First-principles data

PtS2 in P-3m1, +0.8% biaxial strain in the (0001) plane by PBE+SOC => theoretical Eg 0.00 eV; vs measured: unstrained PtS2 (P-3m1): band gap = 0.95 eV (layer-type structure)
magnesium telluride (MgTe3) in P-421m, tetragonal by DFT-PBE (remark: without LO-TO splitting) => highest phonon wavenumber at q = 0 (without LO–TO splitting) 229 cm⁻¹
Al2 Se1 Te1 in Cm, monoclinic by DFT (LDA) (remark: doubtful) => conduction-band effective mass 0.37 m_0
fluorite iridium oxide in Fm-3m, cubic by DFT-PBEsol => cell volume per atom 9.8 Å³ per atom; vs measured: IrO2 (P42/mnm): volume = 10.68 Å³/atom (diffraction)
dolomite (CaMgC2O6) by PBE0@PBE => theoretical Eg 8.06 eV
CaPbTi2O6 in P4mm, +1.5% uniaxial strain along [110], other dimensions held by DFT-PBEsol => theoretical smallest direct gap 2.291 eV
B1 N6 Sc2 Y3 in Cm, monoclinic by DFT-r2SCAN => cell volume per atom 13.1 Å³ per atom
Sc3Mn2Sn7 in Cmmm by DFT-PBE => E_form -0.10 eV per atom
NbHf3O8 in P2/m, +2% uniaxial strain along [010] by DFT-PBE => theoretical Eg 0.00 eV
Al1 As1 In1 P1 in R3m, rhombohedral, +3% biaxial strain parallel to (0001) by PBEsol+D3(BJ) => theoretical Eg 0.80 eV
wurtzite gallium arsenide in P63mc, hexagonal, +2.4% biaxial strain parallel to (0001), zero out-of-plane strain by DFT-r2SCAN => strain energy Es 14.31 meV atom⁻¹, average of the two in-plane principal stresses (tension taken as positive) 3.967 GPa
L10 PtNi by DFT-PBEsol => lowest q = 0 optical phonon frequency ν_opt (minus sign if imaginary) 193.5 cm⁻¹
titanium monosilicide in Cmmm, orthorhombic, pressure: 2.5 GPa by DFT-r2SCAN => cell volume per atom 14.2 Å³ per atom
manganese phosphorus trisulfide in C2/m, monoclinic by DFT (LDA) => theoretical smallest direct gap 0.904 eV; vs measured: optical gap = 2.94 eV (with localised transitions between d levels at lower energies, at 5 K)
Be1 La2 S1 Sb2 in P-6m2, hexagonal by DFT-HSE06 => theoretical Eg 0.80 eV
tantalum niobium nitride (TaNbN2) in Imm2, orthorhombic by rev-vdW-DF2 => cell volume per atom 10.9 Å³ per atom
silica in P1, triclinic by DFT-PBEsol (remark: doubtful) => directionally averaged hole effective mass (harmonic mean) 4.629 m_0
wurtzite AlN in P63mc, +1.6% biaxial strain in the (10-10) plane by MEAM (force field) => strain energy Es 4.887 meV atom⁻¹, average of the two in-plane principal stresses (tension taken as positive) 4.551 GPa
cadmium thiogallate in Fd-3m, cubic, in the CdAl2S4 lattice by DFT-PBEsol => directionally averaged hole effective mass (harmonic mean) 0.654 m_0; vs measured: unstrained CdGa2S4 (I-4): hole mass = 0.59 m_e (single crystal, 10 K, analysis of measured exciton spectra)
Ge3 Si2 Sn1 in Imm2, orthorhombic, [010] axis strained by -3%, remaining dimensions unchanged by DFT-HSE06 => theoretical smallest direct gap 1.077 eV
scandium gallium aluminum oxide (Sc2GaAlO6) in R3, rhombohedral by DFT-PBE (remark: doubtful: it includes the strain energy of another functional's geometry) => E_form -2.99 eV per atom
Mn-Co-Sn compound MnCoSn4 in I422, tetragonal, +2.25% biaxial strain parallel to (110) by DFT-PBE (remark: doubtful) => a-axis lattice constant 6.622 Å, unit-cell edge length c 5.494 Å, ρ_calc 8.120 g/cm^3, mean nearest-neighbour distance 2.805 Å, shortest Mn nearest-neighbour distance 2.747 Å, maximum first-shell Mn–neighbour separation r_max 2.861 Å
copper silver chloride (CuAgCl2) in P-4m2, tetragonal by GFN1-xTB (tight binding) (remark: doubtful: it relaxed to a cell whose proportions differ from the given one's by over 8%) => theoretical smallest direct gap 1.754 eV
Mn-Fe-Ni compound MnFeNi6 in P4/mmm, tetragonal, +1.2% biaxial strain parallel to (110) by DFT-PBEsol => a-axis lattice constant 3.507 Å, unit-cell edge length c 7.090 Å, ρ_calc 8.818 g/cm^3, mean nearest-neighbour distance 2.456 Å, shortest Ni nearest-neighbour distance 2.456 Å, maximum first-shell Ni–neighbour separation r_max 2.514 Å
VS2, sheet by revPBE => workfunction 5.47 eV
PtSeTe in P3m1 by DFT-PBE => DOS near EF (about ±0.2 eV) 0.335 states/eV per atom, mean Fermi velocity ⟨vF⟩ 5.212 10⁵ m/s
mercury lead selenide (HgPbSe2) in P3m1, trigonal by PET-MAD-S 1.6 (machine-learned potential) (remark: without LO-TO splitting) => highest phonon wavenumber at q = 0 (without LO–TO splitting) 167 cm⁻¹
CSi2 in C2/m by GFN1-xTB (tight binding) => electronic density of states at the Fermi level N(EF) 0.114 states/eV per atom
CuAsF4 in Cmmm, at 12 GPa by DFT-PBE => net spin moment 0.04 μ_B/atom
HfNb2CN2 in P3m1 by optB88-vdW => cell volume per atom 11.3 Å³ per atom
CsRbCu2Hf2N4 in I-42m, +1.5% biaxial strain in the (001) plane, other dimensions held by DFT-PBE (remark: doubtful: the gap is so narrow that the bands may be crossed or inverted) => theoretical Eg 0.10 eV
tantalum aluminum carbide (Ta5Al2C3) in R-3m, rhombohedral, pressure: 4 GPa by DFT-PBE => DOS near EF (about ±0.2 eV) 0.187 states/eV per atom